Calculated properties

| Crystal | Symmetry | Case | Method | Remark | Result | experiment |
|---|---|---|---|---|---|---|
| Ga2AlPAs2(010) surface | Imm2, No. 44 | 11.9 Å film | r2SCAN meta-GGA | - | electron affinity 4.20 eV | - |
| BeF2 | P6222 | (10-11) surface, 13.3 Å film | HSE06 hybrid DFT | - | ionization potential 10.56 eV | - |
| chalcopyrite zinc silicon phosphide(110) surface | - | 13.4 Å film | PW91 | - | ionization potential 5.60 eV | - |
| TaSiC2 | R3m | N substituting for C (next to 3 Si and 1 Ta), 1 in 14 | DFT (PBEsol) | - | lattice constant a 3.170 Å; lattice constant c 16.64 Å; mean distance from the doped site to its 4 nearest neighbours 1.972 Å; change in volume per atom -0.814 % | - |
| TiGeO4(100) surface | Pmn21, No. 31 | 7.3 Å film | DFT (PBE) | doubtful: it includes the strain energy of another functional's geometry | surface energy 1.67 J/m² | - |
| epsilon-FeSi-type nickel monosilicide(001) surface | - | 6.8 Å film | PW91 | - | work function 4.52 eV | NiSi (Pnma): work function 4.84 eV (approximate value) |
| TaW2MoSi8 | P2/m, No. 10 | - | r2SCAN meta-GGA | - | lattice constant a 4.557 Å; lattice constant b 4.559 Å; lattice constant c 7.896 Å | - |
| ordered AlAs0.75Sb0.25(11-20) surface | R3m, No. 160 | 4.1 Å film | DFT (PBE) | - | electron affinity 3.69 eV | - |
| zinc-blende tin carbide(110) surface | F-43m, No. 216 | 8.9 Å film, hydrogen-capped | DFT (PBEsol) | - | electron affinity 2.77 eV | - |
| CoNiSi2(110) surface | Pmm2, No. 25 | 8.6 Å film | SevenNet-0 (machine-learned potential) | - | surface energy 0.93 J/m² | - |
| MgBeO2 | Cm, No. 8 | - | DFT (PBE) | - | hole mass (harmonic mean over directions) 1.168 m_e; shear modulus (Hill average) 61.15 GPa; Young's modulus (Hill average) 161.0 GPa; highest zone-centre vibration of the computed cell 816.9 cm⁻¹; energy of mixing from BeO and MgO in the P63mc structure 148.0 meV/atom; Poisson's ratio (Hill average) 0.317 | - |
| ordered CdS0.5Se0.5(11-20) surface | R-3m, No. 166 | 4.0 Å film | PET-OMAD-S (machine-learned potential) | - | surface energy 0.44 J/m² | - |
| tellurite (tellurium dioxide) | - | - | r2SCAN meta-GGA | doubtful | hole mass (harmonic mean over directions) 0.914 m_e | - |
| W5Mo(010) surface | Cmmm, No. 65 | 6.8 Å film | r²SCAN+SOC | - | density of states within about 0.2 eV of the Fermi level 0.833 states/eV per atom | - |
| Ti2NbN3 | I4/mmm, No. 139 | - | PBE+rVV10L | - | density of states within about 0.4 eV of the Fermi level 0.427 states/eV per atom | - |
| Nb2CN(11-20) surface | P3m1, No. 156 | 8.1 Å film | DFT (PBEsol) | - | surface energy 1.71 J/m² | - |
| ZnInAlS4 | R3m, No. 160 | neutral Al_{Zn}, 28-atom cell | DFT (PBE) | - | mean outward shift of the defect site's first shell of neighbours -0.076 Å; largest shift of a host atom 0.274 Å | - |
| Co2GaAl2 | P3m1, No. 156 | Si_{Al} (6-fold site), 1 in 12 | DFT (PBEsol) | - | substitution energy -0.61 eV | - |
| ordered Hf0.5Ti0.5O2(010) surface | P21/m, No. 11 | 7.7 Å film | HSE06 hybrid DFT | - | electron affinity 2.97 eV | - |
| W2MoSi3Ge3 | C2, No. 5 | - | PET-MAD-S 1.6 (machine-learned potential) | - | bulk modulus 179 GPa | - |
| B4N3P | R-3m, No. 166 | nanosheet, 3 layers | PBE+D3(BJ) | - | cleavage energy 0.31 J/m² | - |
| MoWSe4 | C2/m | sheet, 1 layer | PBE+D3(BJ) | - | theoretical band gap 1.52 eV | Mo0.5W0.5Se2 (monolayer, P63/mmc): optical gap 1.57 eV (monolayer, 300 K, photoluminescence) |
| HfZr2TiSi4 | Pm, No. 6 | Mn_{Zr} (site 1 of 2), 1 in 8 | DFT (PBE) | - | density of states within about 0.4 eV of the Fermi level 0.396 states/eV per atom; spin polarisation near the Fermi level 8.01 %; net spin moment of the cell 2.905 μB; largest spin moment on one atom 2.871 μB | - |
| HfTiN(010) surface | Cmmm, No. 65 | 3.8 Å film | DFT (PBE) | - | density of states within about 0.2 eV of the Fermi level 1.027 states/eV per atom | - |